1. CdAlF6 in R-3: PET-MAD-S 1.6 (machine-learned potential) elastic constant C44 28.06 GPa, Poisson's ratio (Hill average) 0.156, longitudinal speed of sound in a polycrystal 3.404 km/s, transverse speed of sound in a polycrystal 2.174 km/s, elastic Debye temperature 304.6 K
2. BaSnZnSb<sub>2</sub> in Cmc2<sub>1</sub>, under an applied pressure of 2 GPa: BEEF-vdW density of states within about 0.2 eV of the Fermi level 0.155 states/eV per atom
3. InGaP2 in Pmc21: r2SCAN (remark: without LO-TO splitting) highest zone-center phonon 369 cm-1 [lab value: InGaP2 (alloy, F-43m): highest zone-centre phonon = 372 cm⁻¹ (infrared transmission)]
4. CN<sub>6</sub>O in Pnma, under an applied pressure of 8 GPa: HSE06+D3(BJ) calculated band gap 4.61 eV